Calculated properties

Compound	Symmetry	System	Theory	Remark	Theoretical energy gap [eV]	lab value
monoclinic Cs₂KRbAu₂P₂	Pm, No. 6	at 2 GPa	GW (G0W0@r2SCAN)	-	1.6	-
triclinic GaSH	P1, No. 1	-	HISS	-	3.4	-
cubic Cs₂LiAlCl₆	Fm3̄m, No. 225	with the lattice vectors of Cs₂LiScCl₆	HSE06	-	5.2	-
trigonal LiTlS	P3m1, No. 156	+2.25% [0001]/[11̄00] shear strain	PBEsol	-	0.9	-
Y2PdAl6	P-3m1	-	HSE06	-	0.0	-
trigonal Hg₄SiGe₃Te₄	P3m1, No. 156	-1.5% isotropic strain within the (0001) plane	v2-sregTM	-	0.0	-
orthorhombic Rb₂PdSe₂	Immm, No. 71	-	HSE06	-	1.8	-
orthorhombic Nb₂Ru₅Ir	Amm2, No. 38	-	LDA	-	0.0	-
orthorhombic In₂Ga₃P₂As₃	Imm2, No. 44	+2% isotropic strain within the (001) plane	v2-sregTM	-	0.5	-
orthorhombic In₂AlN₃	Cmc2₁, No. 36	-	r2SCAN	-	1.4	-
tetragonal MgCdSe₂	P4̄m2, No. 115	-	PBEsol	-	1.4	-
chalcopyrite ZnSnN2	I-42d	-	M06-2X	-	4.4	-
Ta2TiVSi4	Pmm2	-	HISS	doubtful: it relaxed to a cell whose proportions differ from the given one's by over 8%	0.0	-
orthorhombic V₅Pt	Cmmm, No. 65	-	HSE12s	-	0.0	-
orthorhombic SrSnSSe	Pmm2, No. 25	-	r2SCAN	-	0.5	-
Bi2OS2	Ibam	-	HSE06	-	2.1	Bi2OS2 (P4/nmm): optical gap = 0.99 eV (from a Tauc plot that assumes a direct transition, at an unstated temperature, by diffuse reflectance, on a powder)